Simulation summary

Formula  Space group  Method  Result  lab value
NbTc3  Fm-3m  r2SCAN  magnetic moment per atom 0.0 μ_B/atom  -
TlC4O2F2  P-1  r2SCAN+rVV10  ΔH$_f$ -0.9 eV/atom  -
monoclinic lithium metaborate  -  HSE06  theoretical minimum direct energy gap 7.41 eV  optical gap = 7.56 eV (vacuum-UV transmission cutoff)
hexagonal TmBS$_3$  P6$_3$/m  HSE06  ρ 4.16 g/cm^3; E$_{hull}$ (compound itself excluded from the hull) 132 meV/atom  -